Computed values

AlAs, (110) facet, 6.1-Å-thick slab / PET-OMAD-S (machine-learned potential) / specific surface energy 0.8 J m-2
tetragonal MoAs (I41md, no. 109), (110) facet, 5.9-Å-thick slab / DFT-PBEsol / specific surface energy 1.8 J m-2
hexagonal RbZnCl3 (P63/mmc, no. 194) / MACE-MPA-0+D3(BJ) (machine-learned potential) / C44 1.75 GPa / largest normal-mode wavenumber at the simulation cell's Brillouin-zone center 268.8 cm-1 / Poisson's ratio from the Hill-averaged bulk and shear moduli 0.361
Ag (Fm-3m), Li substituting for Ag, 1 in 27 / DFT-PBE / DOS near E_F (about ±0.4 eV) 0.305 states/eV per atom
cubic GeTe (Fm-3m, no. 225) / DFT-PBEsol / cell volume per atom 26 Å³/atom; vs experiment: volume 26.81 Å³/atom (diffraction)
rhombohedral BiSb (R3m, no. 160) / PET-MAD-S 1.6 (machine-learned potential) / formation enthalpy 0.0 eV/atom
HfSeTe (P3m1), sheet, 1 layer / PBE+D3(BJ) / cleavage energy E_cl 0.5 J m-2
wurtzite GaN (P63mc), (10-10) surface, 5.6 Å film / DFT-PBE / ⟨d_NN⟩ 1.861 Å / vertical distance between the film's topmost and bottommost nuclei 3.692 Å / closest atom–atom distance 1.835 Å